First-principles data

When monoclinic Fe₃Pt₅ intermetallic in Pm, No. 6 is calculated with r2SCAN meta-GGA (remark: doubtful: it includes the strain energy of another functional's geometry), the formation energy is -0.19 eV atom⁻¹. We ran DFT (PBEsol) on tetragonal ordered Mg₀.₅Cd₀.₅Te in P4̄m2, No. 115 ([001] axis strained by +2.4%, remaining dimensions unchanged) and found that its strain energy is 2.617 meV atom⁻¹ and its σ (uniaxial, tension positive) is 1.126 GPa. When monoclinic Pd₄Pt₂Ge₂Si in Pm, No. 6 is calculated with DFT (PBEsol), the average DOS within approximately ±0.2 eV of the Fermi level is 0.218 states/eV per atom. We ran r2SCAN meta-GGA on orthorhombic vanadium rhodium oxide VRh₃O₆ in Cmmm, No. 65 and found that its maximum atom-resolved spin moment is 1.810 Bohr magnetons. We ran PBE+D3(BJ) on trigonal tungsten molybdenum vanadium sulfide WMo₂VS₈ in P3m1, No. 156 (+1% [112̄0] uniaxial strain) and found that its volume per atom is 17.2 Å³ per atom. We ran PET-OMat-S (machine-learned potential) on trigonal Ru₃PtRh₂ intermetallic in P3m1, No. 156 (-1% biaxial strain parallel to (0001)) and found that its strain energy is 4.508 meV atom⁻¹ and its mean in-plane stress (negative in compression) is -5.209 GPa. We ran DFT (PBE) on KO3 in I4/mcm and found that its volume per atom is 17.5 Å³ per atom. In the lab, it shows a volume of 16.64 Å³/atom (253 K, diffraction). We ran HSE06@PBE on trigonal PbSb₂O₆ in P3̄1m, No. 162 (pressure: 6 GPa) and found that its calculated band gap is 2.96 eV. Experimentally, PbSb2O6 (P-31m) has an optical gap of 3.54 eV (taking the edge as indirect, at an unstated temperature, by diffuse reflectance, on a powder). When A15 IrCr₃ (-1.6% [110] uniaxial strain) is calculated with PET-OMAD-S (machine-learned potential), the strain energy is 2.331 meV atom⁻¹ and the σ (uniaxial, tension positive) is -3.873 GPa. When hexagonal SiP₂O₇ in P6₃/m, No. 176 (-1.5% biaxial strain parallel to (0001)) is calculated with SevenNet-0 (machine-learned potential) (remark: without LO-TO splitting), the highest optical phonon frequency at Γ is 1215 1/cm. When unstrained SiP2O7 (cubic, Pa-3) is measured, the highest zone-centre phonon is 1234 cm⁻¹ (polycrystal, Ag mode, Raman spectroscopy). We ran DFT (PBEsol) on monoclinic zirconium titanium palladium silicide ZrTiPd₂Si₄ in Pm, No. 6 and found that its shortest Pd–neighbor distance in the first coordination shell is 2.466 Å and its longest Pd bond length in the first coordination shell is 2.740 Å. When a free-standing 2D crystal of ordered Ge₀.₂₅Sn₀.₇₅O is calculated with SCAN (remark: doubtful: it includes the strain energy of another functional's geometry), the formation energy is -1.25 eV atom⁻¹. We ran DFT (PBEsol) on a sheet of ZrPtS2Se2 and found that its calculated band gap is 0.63 eV. When pyrochlore Nb₂Ca₂O₇ is calculated with HSE06@PBE, the calculated band gap is 3.70 eV. Experimentally, Nb2Ca2O7 (phase not stated) has a band gap of 4.3 eV (powder). When Ca2TiSnO6 in P4/mmm (at 6 GPa) is calculated with r2SCAN meta-GGA, the volumetric change is -3.030 %. When tetragonal ordered Hg₀.₅Zn₀.₅Te in P4̄m2, No. 115 is calculated with DFT (PBEsol), the formation energy is -0.26 eV atom⁻¹. When hexagonal Pt₂Zn₃ intermetallic in P6₃/mmc, No. 194 (constrained to the Pt₂Sn₃ lattice) is calculated with PET-OMat-S (machine-learned potential), the bulk modulus is 23 GPa. When orthorhombic ordered AlP₀.₇₅As₀.₂₅ in Amm2, No. 38 is calculated with DFT (PBEsol), the volume per atom is 21.1 Å³ per atom. When face-centered cubic Mo is calculated with MACE-MPA-0 (machine-learned potential) (remark: doubtful: the cell is unstable against strain in DFT), the elastic tensor component C11 is 74.08 GPa, the elastic tensor component C12 is 256.6 GPa and the elastic tensor component C44 is -57.50 GPa. We ran DFT (PBE) on a free-standing 2D crystal of ordered MoS₁.₅Se₀.₅ (uniaxial strain of +0.75% parallel to the shortest primitive vector) (remark: doubtful) and found that its harmonic mean of the directional hole effective masses is 3.146 mₑ. We ran DFT (PBEsol) on GeSn3O8 in C2/m and found that its volume per atom is 11.5 Å³ per atom. When SnSi5Ge6 in C2 is calculated with r2SCAN meta-GGA, the formation energy is 0.04 eV atom⁻¹. When rhombohedral copper rhenium molybdenum oxide Cu₂ReMoO₆ in R3̄, No. 148 is calculated with rSCAN, the calculated band gap is 0.00 eV. When rhombohedral Fe₂Ni₅ intermetallic in R3̄m, No. 166 (+1.5% biaxial strain parallel to (112̄0), zero out-of-plane strain) is calculated with r2SCAN meta-GGA, the total magnetic moment per atom is 1.31 μB per atom.